Simulation summary

At the DFT-LDA level, CoAl (space group R-3m) (spins alternating (11-20) planes) shows a computed bandgap of 0.00 eV. Measurements on CoAl (Pm-3m) find a band gap of 0 eV (metallic, no gap).

According to PET-MAD-S 1.6 (machine-learned potential), YScN2 (space group P3m1) has a volume of 13.0 A^3/atom.

At the DFT (PBE) level, NbCoSn (space group F-43m) (+1.5% biaxial strain in the (001) plane) shows a computed lowest direct bandgap of 1.214 eV.

According to DFT-LDA, TiO (titanium monoxide) (space group P4_2/mmc) (under 10 GPa pressure) has a volume of 11.2 A^3/atom. In experiments on TiO (Fm-3m) at ambient pressure, the volume is 9.11 Å³/atom (diffraction).

At the PBEsol+D3(BJ) level, zinc-blende indium arsenide (+2.4% equibiaxial strain in (111)) shows a lowest Γ-point phonon frequency excluding acoustic modes (imaginary reported as negative) of 210.6 cm⁻¹.

At the DFT (PBE) level, InGaPSb (space group P3m1) shows a bulk modulus of 49 GPa.

At the DFT (PBE) level, Ca2HfRuO6 (space group P4/mmm) (in the Sr2HfRuO6 lattice) shows an avg. NN distance rNN of 2.168 Å and a mean distance between the calcium site and the 12 closest atoms of 2.870 Å.

At the DFT (PBEsol) level, MgCdZn2S4 (space group Amm2) (+3.6% equibiaxial strain in (010)) shows an electron band mass of 0.16 m_0.

According to DFT (PBE), VNi9Ga2 (space group P4/mmm) has a largest single-site spin moment (m_max) of 0.000 Bohr magnetons.

At the DFT (PBEsol) level, AgLi3H8N4 (space group I-4) (+3% equibiaxial strain in (001)) shows a strain energy per atom of 1.711 meV atom⁻¹ and an average in-plane stress (tensile positive) of 1.375 GPa.

According to hybrid DFT (HSE06), Pb2HfTiO6 (space group P4/mmm) (at 3 GPa) has a computed bandgap of 2.82 eV.

At the SevenNet-l3i5 (machine-learned potential) level, TiCo6Ge6 (space group P6/mmm) shows a formation energy per atom of -0.34 eV per atom.

According to DFT (PBE), ScInN2 (space group R-3m) (+0.75% equibiaxial strain in (0001)) has a computed lowest direct bandgap of 2.457 eV.

At the SevenNet-l3i5 (machine-learned potential) level, Zn6GaAl3O12 (space group Cm) (+1% equibiaxial strain in (001)) shows a volume of 11.2 A^3/atom.

According to DFT (PBEsol), Al2PAs (space group P3m1) (-4.5% equibiaxial strain in (11-20)) (remark: without LO-TO splitting) has a highest optical phonon frequency at Γ of 479 cm⁻¹.

At the DFT (PBEsol) level, SnGe5 (space group Imm2) ((100) biaxial strain, ε∥ = +2.4%, ε⊥ = 0) shows an avg. NN distance rNN of 2.534 Å, a shortest Ge nearest-neighbour distance of 2.511 Å and a maximum first-shell bond length around germanium of 2.692 Å.

According to DFT (PBE), NiAgCu2 (space group P4/mmm) has a polarization-averaged intraband plasma energy of 5.697 eV, an intraband plasma frequency ωp (E ∥ ab) of 5.577 eV, a c-axis Drude plasma frequency of 5.929 eV, a direction-averaged ρλ of 9.302 10⁻¹⁶ Ω m², a product of resistivity and electron mean free path in the ab plane of 9.660 10⁻¹⁶ Ω m² and a ρ0λ along c of 8.659 10⁻¹⁶ Ω m².

According to DFT (r2SCAN), Pd3Ni3GeSi2 (space group P-6) (at 16 GPa) has a density of states N(E) averaged over approximately EF ± 0.2 eV of 0.220 states/eV per atom.

At the rev-vdW-DF2 level, Li2As3 (space group C2/m) shows a computed lowest direct bandgap of 0.502 eV.

According to non-SCC DFTB (tight binding), stishovite (silica) (applied [001]–[110] shear of +2.25%) has a strain energy per atom of 3.329 meV atom⁻¹ and a shear stress component of 6.340 GPa.

At the PET-OMat-S (machine-learned potential) level, BiRuO3 (space group R3m) shows a volume of 13.4 A^3/atom.

At the PET-OMAD-S (machine-learned potential) level, HfZrTiN3 (space group P-3m1) (P-3m1 ordering, 0% unlike pairs) shows a volume of 10.8 A^3/atom.

At the DFT (PBEsol) level, Cu2InAlO4 (space group P-3m1) shows a computed lowest direct bandgap of 1.291 eV.

At the DFT-LDA level, HfSiO4 (space group I41md) shows a density of 7.549 g/cc, an avg. NN distance rNN of 1.798 Å, an a of 6.330 Å, a c of 5.942 Å and a mean distance between the hafnium site and the 6 closest atoms of 2.038 Å. When HfSiO4 (hafnon (zircon type), I41/amd) is measured, the density is 6.97 g/cm³.